Simulation summary

| crystal | space group | system | functional | calculated E_g [eV] | experimental value |
|---|---|---|---|---|---|
| Ge6SSe3Te2 | C2/m | P = 3 GPa | HSE | 0.2 | - |
| MgZn2O3 | P3m1 | -4.5% biaxial strain in the (10-10) plane, other dimensions held | GGA-PBE | 1.3 | MgZn2O3 (alloy, P63mc): band gap = 3.99 eV (film, optical transmission) |
| Al2CoNi | P4/mmm | +1% equibiaxial strain in (001) | LDA | 0.0 | - |
| InNi2 | P63/mmc | at the lattice parameters of Cu2In | vdW-DF | 0.0 | - |
| cubic perovskite BaO3Ti | - | +1% equibiaxial strain in (111) | GGA-PBE | 1.7 | unstrained BaO3Ti (Pm-3m): band gap = 3.41 eV (thermal gap from high-temperature equilibrium conductivity (above 600 C), conductivity minimum vs PO2) |
| HfSnS4 | Cmmm | -0.8% biaxial strain in the (001) plane | GGA-PBEsol | 0.0 | - |
| C2I2LaY | Cm | (001)-plane biaxial strain: +3.6%, cell clamped out of plane | PBE+D3(BJ) | 0.0 | - |
| Ge3SSe3Sn | Pmm2 | P = 2 GPa | GGA-PBEsol | 0.0 | - |
| TaTiSi2 | R-3m | -3% biaxial strain in the (0001) plane, other dimensions held | GGA-PBEsol | 0.0 | - |
| Pd3Ta | I4/mmm | at the lattice parameters of Pd3Cu | GGA-PBEsol | 0.0 | - |
| B2O3 | R-3c | (0001)-plane biaxial strain: +3%, cell clamped out of plane | r²SCAN | 5.0 | unstrained B2O3 (phase not stated): band gap = 9.0 eV |
| CoPW | Pnma | shear strain of +3% between the [100] and [010] directions | revPBE | 0.0 | - |
| alpha-quartz GeO2 | P3221 | - | GGA-PBE | 3.1 | band gap = 6.6 eV (hexagonal, quartz type) |
| La2LiNaO12Ti4 | P1 | - | PBEsol+U | 2.5 | - |
| GaN2Y | I41/amd | at the lattice parameters of YInN2 | GLLB-SC | 1.6 | - |
| InN2Y | P21/m | - | HSE06@PBE | 1.5 | - |
| In2Al3As5 | I-4m2 | - | rVV10 | 0.8 | - |
| LaNaO6Sn2 | I-42m | - | mBJ | 3.7 | - |
| BaSrF4 | P4/nmm | +1% biaxial strain in the (001) plane | HSE06@PBE | 8.8 | - |
| HfSiC2 | P3m1 | - | HSE | 1.5 | - |
| Co3RhAl4 | Im-3m | -2.25% biaxial strain in the (110) plane, other dimensions held | GGA-PBEsol | 0.0 | - |
| IrMgO6Sr2 | Fm-3m | - | GGA-PBE | 0.0 | - |
| Ge3O8Si | Imm2 | - | GGA-PBEsol | 1.7 | - |
| NbO5Ta | Pm | - | HSE | 3.2 | - |